DFT results

Compound & Space group & Case & Functional & Remark & Result & experimental value \\
\hline
tetragonal intermetallic KMnBi & P4/nmm & - & HSE & - & computed smallest direct gap 1.177 eV; largest spin moment on one atom 4.403 μB & ordered moment = 4.5 μB (for Mn, give or take 0.1, at 8.5 K, by neutron diffraction, on a powder) \\
WSSe & - & freestanding sheet, biaxially strained in plane by +0.5% & GFN1-xTB (tight binding) & - & computed smallest direct gap 2.046 eV & - \\
tetragonal potassium gallium selenide KGaSe₂ & I4̄2d & +0.8% (001) biaxial strain & PBE+D3(BJ) & - & computed smallest direct gap 1.743 eV & - \\
TlSe-type TlInS₂ & I4/mcm & sheared by +4.5% between the [001] and [100] axes & GW (G0W0@PBEsol) & - & computed smallest direct gap 1.644 eV & unstrained TlInS2 (layered, C2/c): smallest direct gap = 2.58 eV (10 K, absorption and reflection spectroscopy) \\
cubic cesium thallium bismuth fluoride Cs₂TlBiF₆ & Fm3̄m & - & SCAN & - & computed smallest direct gap 2.815 eV & - \\
trigonal ScSbTe₃ & P3m1 & - & HSE & - & computed smallest direct gap 1.435 eV & - \\
hexagonal Na₃Cl₂Br & P6̄m2 & - & revPBE+D3(BJ) & - & computed smallest direct gap 4.130 eV & - \\
rhombohedral yttrium indium oxide YInO₃ & R32 & - & B3LYP & - & computed smallest direct gap 4.561 eV & - \\
monoclinic magnesium cadmium zinc oxide Mg₂CdZn₃O₆ & Cm & - & DFT-LDA & - & computed smallest direct gap 1.106 eV & - \\
tetragonal barium titanium tin oxide Ba₂TiSnO₆ & P4/mmm & -0.75% (001) biaxial strain & HSE & - & computed smallest direct gap 4.100 eV & - \\
monoclinic Bi₄Sb₂Te₉ & C2/m & - & B3LYP & - & computed smallest direct gap 0.745 eV & - \\
thiogallate-type CdAl₂Se₄ & - & +2.4% (001) biaxial strain & PBEsol+D3(BJ) & - & computed smallest direct gap 1.931 eV & unstrained CdAl2Se4 (I-4): band gap = 3.08 eV (13 K, optical energy gap) \\
InGa3TeSe3 & P3m1 & +3.6% shear strain between [1-100] and [11-20] & HSE03 & - & computed smallest direct gap 0.802 eV & - \\
rhombohedral indium scandium oxide In₃ScO₆ & R3 & - & r²SCAN & - & computed smallest direct gap 2.646 eV & - \\
tetragonal cesium tin lead chloride Cs₄SnPbCl₁₂ & P4/mmm & - & GGA-PBEsol & - & computed smallest direct gap 1.632 eV & - \\
Cs3GaO3 & C2/m & - & GGA-PBEsol & - & computed smallest direct gap 2.866 eV & - \\
trigonal ordered Mg₀.₅Cd₀.₅S & P3m1 & - & PBE0@PBE & - & computed smallest direct gap 3.571 eV & - \\
CsPbCl₂Br perovskite & P4/mmm & - & GW (G0W0@PBE) & - & computed smallest direct gap 2.710 eV & CsPbCl2Br (alloy, Pnma): band gap = 2.88 eV \\
GeSn2ZnO4 & P4mm & - & rev-vdW-DF2 & - & computed smallest direct gap 1.740 eV & - \\
Rb2Ca2AsSb & P4mm & +1% biaxial strain in the (001) plane & HSE06@PBE & - & computed smallest direct gap 2.131 eV & - \\
orthorhombic ordered Zr₀.₅Ti₀.₅O₂ & Pmma & -1.5% (001) biaxial strain & HSE & - & computed smallest direct gap 3.861 eV & unstrained Zr0.5Ti0.5O2 (alloy, Pbcn): band gap = 3.65 eV (diffuse reflectance at room temperature) \\
trigonal yttrium bismuth indium oxide YBiIn₂O₆ & P3̄m1 & +4.5% (0001) biaxial strain & GGA-PBEsol & - & computed smallest direct gap 2.319 eV & - \\
orthorhombic Pb₈S₂Se₃Te₃ & Pmm2 & under uniaxial strain of +1% in the [001] direction & HSE06@PBE & - & computed smallest direct gap 0.983 eV & - \\
LiSbS3 & R3c & - & HSE06@PBE & - & computed smallest direct gap 1.249 eV & - \\
SnGeSe2 & Pmc21 & -4.5% uniaxial strain along [100] & GW (G0W0@PBEsol) & - & computed smallest direct gap 1.308 eV & - \\
rhombohedral lithium bismuth vanadium oxide Li₂BiVO₆ & R3 & - & PBE0 & - & computed smallest direct gap 3.321 eV & - \\
hexagonal CdTe & P6₃mc & under uniaxial strain of +1% in the [11̄00] direction & PBE0@PBE & - & computed smallest direct gap 2.211 eV & CdTe (P63mc): band gap = 1.47 eV (film, UV-Vis absorption) \\
trigonal WMo₂S₄Se₂ & P3m1 & under uniaxial strain of +2.25% in the [11̄00] direction & PBE0@PBE & - & computed smallest direct gap 2.183 eV & - \\
L-SbOF & Pnma & - & HSE06@PBE & - & computed smallest direct gap 4.550 eV & - \\
cubic elpasolite Cs₂LiLaBr₆ & - & - & PBE0@PBE & doubtful: the result may have an error that comes from the set-up or the analysis & computed smallest direct gap 8.119 eV & - \\
monoclinic H₄MgO₂BrCl & Cm & lattice parameters set to H₄MnO₂BrCl values & HSE & - & computed smallest direct gap 5.620 eV & - \\
hexagonal lutetium gallium scandium sulfide Lu₂GaScS₆ & P6̄m2 & - & GGA-PBEsol & - & computed smallest direct gap 0.682 eV & - \\